## Pb2SnTiO6 (P4mm), -3% biaxial strain in the (001) plane
DFT-PBEsol results
average volume per atom: 13.5 Å³/atom

## ZrWC (P3m1)
DFT (r2SCAN) results
cell parameter a: 3.139 angstrom
cell length c: 5.070 angstrom
volumetric mass density: 11.02 g/cm^3
mean NN distance: 2.196 angstrom
shortest W nearest-neighbour distance: 2.150 angstrom
longest W–neighbour distance in the first coordination sphere: 2.150 angstrom

## TiSnS3Se, freestanding sheet, +1% biaxial strain in its plane
DFT (LDA) results
WF: 6.17 eV

## VReSe4 (P-6m2), at 6 GPa
rev-vdW-DF2 results
average volume per atom: 17.8 Å³/atom

## WMo (Cmmm), +1% uniaxial strain along [001]
DFT-PBE results
wavenumber of the lowest-lying optical phonon at the Brillouin zone centre (negative if imaginary): 132.1 cm⁻¹

## LaPd2P2 (I4/mmm), +3.6% biaxial strain in the (001) plane, other dimensions held
rev-vdW-DF2 results
calculated band gap: 0.00 eV

## InGaO3 (Cm), +3.6% biaxial strain in the (001) plane
PET-OMat-S+D3(BJ) (machine-learned potential) results
average volume per atom: 13.0 Å³/atom
experiment: unstrained InGaO3 (P63/mmc): volume 11.42 Å³/atom (diffraction)

## Pd (Fm-3m)
DFT-PBE results
density of electronic states g(E) within roughly 0.2 eV on either side of the Fermi level: 2.249 states/eV per atom
average v_F: 2.744 10⁵ m/s
VRH shear modulus G: 43.29 GPa
Young's modulus (Voigt–Reuss–Hill average): 119.6 GPa
elastic constant C11: 200.7 GPa
elastic constant C12: 152.1 GPa
experiment: shear modulus 43.44 GPa (fcc (A1)), Young's modulus 121 GPa (fcc, 293 K, dynamic), C11 226.2 GPa (280 K), C12 176 GPa (fcc, 298 K)

## Eu6Zn23Sb (Fm-3m)
PBE+U results
cell parameter a: 13.41 angstrom

## pseudobrookite MgTi2O5, at 5 GPa
DFT-PBEsol results
average volume per atom: 11.0 Å³/atom
experiment: MgTi2O5 (Cmcm) at ambient pressure: volume 11.37 Å³/atom (diffraction)

## CoPd3Ge2Si2 (Pm), at 9 GPa
DFT (r2SCAN) results
cell parameter a: 5.547 angstrom
b-axis length: 3.311 angstrom
cell length c: 6.042 angstrom
volumetric mass density: 8.673 g/cm^3
mean NN distance: 2.367 angstrom
shortest Si nearest-neighbour distance: 2.286 angstrom

## Pb2TeS (P4/mmm)
PET-OMAD-S (machine-learned potential) results
average volume per atom: 30.0 Å³/atom

## Ca2ZnN2 (I4/mmm)
PBEsol+D3(BJ) results
ΔH_f: -1.12 eV/atom
experiment: formation enthalpy -379 kJ/mol (298 K, calorimetry)

## Zn4S2SeTe (P3m1)
DFT-PBEsol results
calculated direct band gap: 0.235 eV

## Sm2CrFe3 (P63/mmc)
DFT-PBE results
average volume per atom: 16.8 Å³/atom

## Y2CH2 (I-4m2)
DFT-PBEsol results
average volume per atom: 21.0 Å³/atom

## WTaS2Se2 (P-6m2)
DFT (r2SCAN) results
density of electronic states g(E) within roughly 0.2 eV on either side of the Fermi level: 0.418 states/eV per atom

## W2In2BC (Amm2)
DFT-PBEsol results
ΔH_f: 0.34 eV/atom

## In2GaNAs2 (Imm2)
SevenNet-0 (machine-learned potential) results
VRH shear modulus G: 17.17 GPa
Young's modulus (Voigt–Reuss–Hill average): 46.40 GPa

## Mg2CdZn3O6 (Cm), -0.75% uniaxial strain along [001]
MACE-MPA-0+D3(BJ) (machine-learned potential) results
average volume per atom: 12.7 Å³/atom

## Ni2Ge (P63/mmc)
DFT (r2SCAN) results
cell parameter a: 3.980 angstrom
cell length c: 5.036 angstrom
volumetric mass density: 9.135 g/cm^3
mean NN distance: 2.371 angstrom
shortest Ni nearest-neighbour distance: 2.298 angstrom
longest Ni–neighbour distance in the first coordination sphere: 2.620 angstrom
experiment: a = 3.95, c = 5.04 Å (NiAs type)

## ordered MoSe1.5Te0.5 (P3m1), -1% biaxial strain in the (0001) plane
PBE+D3(BJ) results
strain energy: 2.895 meV/atom
average in-plane normal stress (+ tensile, − compressive): -2.136 GPa

## Co2PtNi (Cmmm)
DFT (r2SCAN) results
calculated band gap: 0.00 eV

## HfSSe (P3m1)
DFT (LDA) results
remark: without LO-TO splitting
highest Γ-point phonon frequency: 305 cm⁻¹

## Ti3C2Si (P63/mmc), +1.5% biaxial strain in the (0001) plane
CHGNet 0.3.0 (machine-learned potential) results
strain energy: 4.264 meV/atom
average in-plane normal stress (+ tensile, − compressive): 3.485 GPa

## NaLi2CuO2 (I4mm), +1.5% biaxial strain in the (001) plane
DFT-PBEsol results
cell parameter a: 3.670 angstrom
cell length c: 10.51 angstrom
volumetric mass density: 3.107 g/cm^3
mean NN distance: 1.932 angstrom
shortest Cu nearest-neighbour distance: 1.787 angstrom
longest Cu–neighbour distance in the first coordination sphere: 1.810 angstrom

## γ-CuI (F-43m)
DFT-PBEsol results
cell parameter a: 5.944 angstrom
volumetric mass density: 6.024 g/cm^3
mean NN distance: 2.574 angstrom
experiment: a = 6.04 Å (zincblende (B3), 298 K), density 5.62 g/cm³ (marshite, 298 K)

## ScBN2 (P3m1)
PET-OMAD-S (machine-learned potential) results
remark: doubtful: the cell is unstable against strain in DFT
elastic constant C11: -1148 GPa
elastic constant C12: 1424 GPa
elastic constant C13: 161.6 GPa
elastic constant C33: 346.7 GPa
elastic constant C44: -904.4 GPa

## hcp Cd, at 6 GPa
PET-OMat-S (machine-learned potential) results
remark: without LO-TO splitting
highest Γ-point phonon frequency: 164 cm⁻¹

## ordered InSe0.5S0.5, freestanding sheet, +4.8% uniaxial strain along a shortest lattice vector, other dimensions held
DFT-PBE results
mean NN distance: 2.603 angstrom
distance between the outermost atomic planes: 5.405 angstrom
shortest Se nearest-neighbour distance: 2.670 angstrom
longest Se–neighbour distance in the first coordination sphere: 2.698 angstrom

## Sn6C5Ge (P3m1), at 8 GPa
revTPSS results
calculated band gap: 0.00 eV

## Fe4Co3Pt (Cmmm)
PET-OMat-S (machine-learned potential) results
average volume per atom: 12.2 Å³/atom